DFT results

Formula  Space group  Case  Functional  Remark  CBM depth below vacuum [eV]  experiment
Te1 Zn1  F4̄3m  (1 1 0) slab, 4.4 Å film  PBE+D3(BJ)  -  3.09  Te1 Zn1 (zincblende, F-43m): electron affinity = 3.53 eV
ordered Sn₀.₅Ge₀.₅SSe  -  two-dimensional crystal  DFT-r2SCAN  doubtful  5.75  -
orthorhombic GeS  Pnma  two-dimensional crystal, 4 layers  HSE06@PBE  -  3.35  GeS (Pnma): electron affinity = 4.11 eV (photoemission ionisation energy minus band gap)
InSbSe3  -  sheet  DFT-HSE06  doubtful  4.41  -